Calculated properties

Task: estimate the DFT (PBEsol) result for intermetallic Eu3Bi2 in R-3c, no. 167.
Answer: magnetic moment 4.20 μ_B/atom

Q: What does MACE-MPA-0+D3(BJ) (machine-learned potential) give for lithium cadmium gallium selenide (LiCd2GaSe4) in I-42m, no. 121 (remark: without LO-TO splitting)?
A: The highest Γ-point phonon frequency is 346 cm^-1.

Q: What does LAK give for hafnium aluminum carbide (Hf5Al2C3) in R-3m, no. 166 (remark: doubtful: it includes the strain energy of another functional's geometry)?
A: The E_f is -0.84 eV atom⁻¹.

Task: estimate the DFT (PBEsol) result for Fe5B2 in C2/c.
Answer: polycrystalline P-wave velocity 7.001 km/s, polycrystalline transverse sound velocity 3.814 km/s and Debye temperature (elastic) 603.6 K

Task: estimate the rev-vdW-DF2 result for MoHf2Se3Te3 in P3m1, no. 156 (on the lattice of MoW2Se3Te3).
Answer: mean density of states in a window of roughly ±0.2 eV centred on E_F 0.389 states/eV per atom

Q: What does rev-vdW-DF2 give for Hg3Bi2S2Cl8 in C2/m, no. 12 (+1.6% biaxial strain in the (100) plane)?
A: The volume per atom is 27.3 Å3/atom.
Experimentally, unstrained Hg3Bi2S2Cl8 (C2/m) has a volume of 26.40 Å³/atom (293 K, diffraction).

Task: estimate the MACE-MPA-0 (machine-learned potential) result for intermetallic MnFe4 in C2/m, no. 12.
Answer: volume per atom 11.5 Å3/atom

Q: What does HSE06 hybrid DFT give for LiBSe2 in I-42d, no. 122 (-1.5% uniaxial strain along [001])?
A: The volume per atom is 17.5 Å3/atom.

Q: What does MACE-MPA-0 (machine-learned potential) give for Sr2CoN2O8 in C2/m, no. 12?
A: The volume per atom is 13.7 Å3/atom.

Q: What does r2SCAN+rVV10 give for cobalt platinum nickel silicide (Co2Pt5Ni3Si5) in R3m, no. 160?
A: The mean density of states in a window of roughly ±0.4 eV centred on E_F is 0.774 states/eV per atom.

Task: estimate the rSCAN result for intermetallic Zr5Cu2In in I4/mmm, no. 139 (remark: doubtful: it includes the strain energy of another functional's geometry).
Answer: E_f -0.19 eV atom⁻¹

Q: What does r2SCAN+D3(BJ) give for lead ruthenium oxide (PbRuO3) in P2_1/m, no. 11?
A: The calculated minimum direct band gap is 0.557 eV.

Q: What does r2SCAN meta-GGA give for magnesium cadmium selenide (MgCd3Se4) in R3m, no. 160?
A: The directional harmonic mean hole mass ⟨1/m_h*⟩⁻¹ is 0.320 mₑ.

Q: What does optPBE-vdW give for intermetallic Pd2CuSn in P4/mmm, no. 123 (at 4 GPa)?
A: The volume per atom is 15.6 Å3/atom.

Task: estimate the r2SCAN meta-GGA result for B4P3Sb in Amm2.
Answer: volume per atom 13.2 Å3/atom

Q: What does r2SCAN meta-GGA give for In3Ga3PSb5 in Pm, no. 6 (+1.6% uniaxial strain along [001])?
A: The strain energy per atom is 2.063 meV per atom and the uniaxial stress (+ tensile, − compressive) is 1.386 GPa.

Task: estimate the PET-MAD-S 1.6 (machine-learned potential) result for Cs2PbF2Br2Cl2 in Fmmm, no. 69.
Answer: volume per atom 31.7 Å3/atom

Task: estimate the MACE-MPA-0 (machine-learned potential) result for yttrium iridium germanide (YIrGe2) in Cmcm, no. 63 (remark: without LO-TO splitting).
Answer: highest Γ-point phonon frequency 249 cm^-1

Q: What does r2SCAN meta-GGA give for intermetallic Co4Pd3Ni in Immm, no. 71?
A: The magnetic moment is 1.17 μ_B/atom.

Task: estimate the r2SCAN+D3(BJ)-ATM result for C10H8As3O6V in C2, no. 5.
Answer: volume per atom 13.1 Å3/atom

Task: estimate the HSE06 hybrid DFT result for AgCu2AsSe4 in I-42m, no. 121 (on the lattice of AgCu2SbSe4) (remark: doubtful).
Answer: calculated E_g 0.51 eV

Q: What does DD-r2SCANH give for C28H24N2O4Te4 in P-1, no. 2?
A: The calculated E_g is 2.15 eV.

Q: What does HSE06+BSE give for ZrMo2O8 (zirconium molybdate) in C2/m, no. 12 (-0.8% uniaxial strain along [001])?
A: The E_B of the lowest-lying direct exciton is 0.882 eV, the E_opt (first bright exciton) is 3.648 eV and the index of refraction at 589 nm (excitons included) is 2.261.

Task: estimate the r2SCAN+D3(BJ) result for NiSe2 (nickel diselenide) in P6_3mc, no. 186.
Answer: C33 57.92 GPa, C44 7.76 GPa and Poisson's ratio ν_H in the Hill approximation 0.333